DFT results

GaAl2N3 in Cm, neutral Ga vacancy (site 2 of 2), 36-atom cell; DFT-PBE; mean radial displacement of the defect's first coordination shell (positive outward): 0.160 Å; largest atomic shift in the host crystal: 0.190 Å
alpha-molybdenum disilicide, (100) surface, 8.0 Å film; DFT-PBEsol; mean distance to the closest neighbouring atom: 2.545 Å; z_max − z_min of the slab's atomic positions: 6.247 Å; min. internuclear distance: 2.513 Å
theta-aluminum oxide, (100) surface, 11.6 Å film; BLYP; theoretical min. direct gap: 4.606 eV; vs expt.: bulk Al2O3 (sapphire, R-3c): band gap = 9.0 eV
ordered SnS1.5Se0.5 in C2/m, 2D sheet, 1 layer; PBE0; theoretical electronic band gap: 2.46 eV
TiMoSi4 in F222, (110) surface, 6.1 Å film; DFT-PBEsol; surface energy: 2.61 J m-2
BaSiN2 in P21/c, N-site C (4-fold site), 1 in 16; HSE06@PBE; theoretical largest spacing between adjacent energy levels near the Fermi level: 2.219 eV; theoretical gap between the highest occupied and lowest unoccupied levels: 1.365 eV; total magnetic moment per cell: 1 Bohr magnetons; largest atomic spin magnetic moment: 0.184 Bohr magnetons; vs expt.: undoped BaSiN2 (Cmce): optical gap = 4.1 eV (roughly, at an unstated temperature)
ordered Hg0.25Zn0.75S in Cm, (010) surface, 3.9 Å film; PET-OMat-S (machine-learned potential); surface energy: 0.21 J m-2
MnRhP4 in P2/m, (110) surface, 4.8 Å film; PBE+rVV10L (remark: doubtful); density of electronic states g(E) within roughly 0.2 eV on either side of the Fermi level: 0.265 states/eV per atom
RbPb2PBr2 in P-6m2, P-site Ge, 1 in 4; SCAN (remark: doubtful: the moment doesn't fit the electron count, so bands are partly filled on this k-mesh); total magnetic moment per cell: 0.555 Bohr magnetons; largest atomic spin magnetic moment: 0.053 Bohr magnetons
beta-cobalt aluminide, (110) surface, 7.9 Å film; DFT (LDA); E_vac − E_F: 5.12 eV
antiferrodistortive STO, (100) surface, 5.6 Å film; DFT-PBE; IP: 5.44 eV; vs expt.: SrTiO3 (cubic perovskite, Pm-3m): ionisation energy = 7.5 eV ((001) face, photoelectron spectroscopy)
ZrNbO4 in P-4m2, neutral Zr-on-Nb antisite, 24-atom cell; DFT-r2SCAN; mean radial displacement of the defect's first coordination shell (positive outward): 0.027 Å; largest atomic shift in the host crystal: 0.278 Å
zirconium germanate in I-4m2, (100) surface, 3.9 Å film; PET-OMat-S (machine-learned potential); surface energy: 0.65 J m-2
CsCl-type MgY, Y-site Ag, 1 in 16; DFT-r2SCAN; substitution energy: 0.81 eV
SrBi3, slab cut parallel to the (111) plane, about 12 Å thick; PW91; theoretical electronic band gap: 0.00 eV
LaMnAs in P4/nmm, (100) surface, 8.0 Å film; DFT-PBE (remark: doubtful: it includes the strain energy of another functional's geometry); surface energy: 0.83 J m-2